| Compound | Space group | System | Method | Remark | Result | expt. |
|---|---|---|---|---|---|---|
| hexagonal CsYS$_2$ | P6$_3$/mmc | - | DFT (PBEsol) | - | cell volume per atom 27.9 Å³ per atom | - |
| EuOH | R-3m | - | HSE06 hybrid DFT | - | magnetic moment 2.00 Bohr magnetons per atom | - |
| TiCrIr6 | P4/mmm | - | DFT-LDA | - | minimum optical phonon frequency ω$_{min}$ at the Γ point (imaginary modes negative) 106.9 cm-1 | - |
| Ag3NO3Se | R3c | +0.5% uniaxial strain along [1-100] | r2SCAN meta-GGA | - | m$_e$* 0.47 mₑ | - |
| rutile stannic oxide | - | - | r2SCAN meta-GGA | - | E$_f$ -1.90 eV per atom | formation enthalpy = -138.8 kcal/mol (rutile) |
| monoclinic SnPt$_2$STe$_4$Se | Cm | +1.5% shear strain between [001] and [010] | rVV10 | - | density of states within about 0.2 eV of the Fermi energy 0.310 states/eV per atom; E$_{strained}$ − E$_{unstrained}$ 0.264 meV per atom; shear stress τ 0.210 GPa | - |
| rhombohedral MgPt$_4$Ga$_3$ | R-3m | at 8 GPa | r2SCAN meta-GGA | - | density of states within about 0.2 eV of the Fermi energy 0.261 states/eV per atom | - |
| tetragonal KMnF$_2$Cl$_2$ | P4/mmm | - | MACE-MPA-0 (machine-learned potential) | without LO-TO splitting | highest-frequency Γ mode without LO–TO splitting 419 cm-1 | - |
| C7H10O5 | P1 | at 1 GPa | rVV10 | - | minimum optical phonon frequency ω$_{min}$ at the Γ point (imaginary modes negative) 80.40 cm-1 | - |
| Sn3S2Se | C2/c | - | DFT-LDA | - | cell volume per atom 24.5 Å³ per atom | - |
| Cu7Pb | I4/mmm | - | DFT (PBEsol) | - | E$_f$ 0.14 eV per atom | - |
| trigonal InGaP$_2$ | P3m1 | - | PET-OMat-S (machine-learned potential) | - | cell volume per atom 23.6 Å³ per atom | - |
| tetragonal Mg$_2$CuScS$_4$ | I-42m | - | DFT (PBEsol) | - | E$_f$ -1.28 eV per atom | - |
| trigonal AuNiF$_6$ | P3 | - | r2SCAN meta-GGA | - | cell volume per atom 12.5 Å³ per atom | - |
| orthorhombic InGa$_3$N$_2$As$_2$ | Cmm2 | - | r2SCAN meta-GGA | - | calculated E$_g$ 0.00 eV | - |
| trigonal TaNbW$_2$Co$_8$ | P3m1 | -4.5% uniaxial strain along [1-100] | DFT (PBEsol) | - | cell volume per atom 11.7 Å³ per atom | - |
| trigonal Li$_3$YAs$_2$ | P-3m1 | - | SevenNet-l3i5 (machine-learned potential) | - | Hill shear modulus 35.68 GPa; VRH Young's modulus 88.20 GPa; C$_{11}$ 111.2 GPa; C$_{12}$ 29.15 GPa; C$_{13}$ 28.98 GPa; C$_{33}$ 104.5 GPa | - |
| rhombohedral InGa$_3$S$_4$ | R3m | at 2 GPa | MS0 | - | directionally averaged hole effective mass (harmonic mean) 0.399 mₑ | - |
| hexagonal Fe$_6$AlGe | P-6m2 | spins alternating (0001) planes | DFT (PBEsol) | - | crystallographic density D$_x$ 8.099 g cm⁻³; ⟨d$_{NN}$⟩ 2.457 Å | - |
| tetragonal HfZrN$_2$O | I4mm | - | DFT (PBEsol) | - | Hill shear modulus 40.79 GPa; VRH Young's modulus 112.8 GPa; C$_{11}$ 197.4 GPa; C$_{12}$ 136.1 GPa; C$_{13}$ 129.4 GPa | - |
| rhombohedral Sc$_2$SbSe | R-3m | -2.4% biaxial strain in the (11-20) plane | MACE-MPA-0 (machine-learned potential) | - | E$_{strained}$ − E$_{unstrained}$ 11.04 meV per atom; average in-plane stress (tensile positive) -3.340 GPa | - |
| triclinic C$_{24}$H$_{12}$Cl$_6$ | P-1 | - | HSE06+D3(BJ) | - | calculated smallest valence-to-conduction band gap at the same k-point 2.158 eV | - |
| hexagonal W$_2$Ir$_3$Co$_3$ | P-6m2 | -0.75% biaxial strain in the (11-20) plane | PET-OMat-S (machine-learned potential) | - | cell volume per atom 13.3 Å³ per atom | - |
| Ti4CuNi | P4/mmm | at 8 GPa | EAM (force field) | - | cell volume per atom 14.6 Å³ per atom | - |
| rhombohedral Sr$_4$PdAg$_3$ | R-3m | - | optB86b-vdW | doubtful: it includes the strain energy of another functional's geometry | E$_f$ -0.36 eV per atom | - |
| tetragonal Ra$_2$SH$_2$ | I4/mmm | - | TASK | - | m$_e$* 0.44 mₑ | - |
| PrScSb | I4/mmm | - | LDA (VWN) | - | density of states within about 0.2 eV of the Fermi energy 5.140 states/eV per atom; spin polarisation near the Fermi level 73.82 %; largest atomic spin magnetic moment 2.364 Bohr magnetons | - |
| monoclinic indium monoselenide | C2/m | - | optPBE-vdW | - | directionally averaged hole effective mass (harmonic mean) 0.297 mₑ | InSe (3-layer polytype, R3m): hole mass = 0.73 m_e (in the basal plane, photoluminescence of acceptor levels) |
| NbCoCu4 | F-43m | - | PBEsol+SOC | - | density of states within about 0.2 eV of the Fermi energy 0.417 states/eV per atom | - |
| La2TbAg | Imm2, No. 44 | - | HSE06 hybrid DFT | not the ground state | calculated E$_g$ 0.00 eV | - |
| SnSe | Pm-3m | - | r2SCAN meta-GGA | - | density of states within about 0.2 eV of the Fermi energy 0.481 states/eV per atom | - |
| hexagonal Sr$_2$Ag$_2$PSb | P-6m2 | - | r2SCAN+rVV10 | doubtful: it includes the strain energy of another functional's geometry | E$_f$ -0.84 eV per atom | - |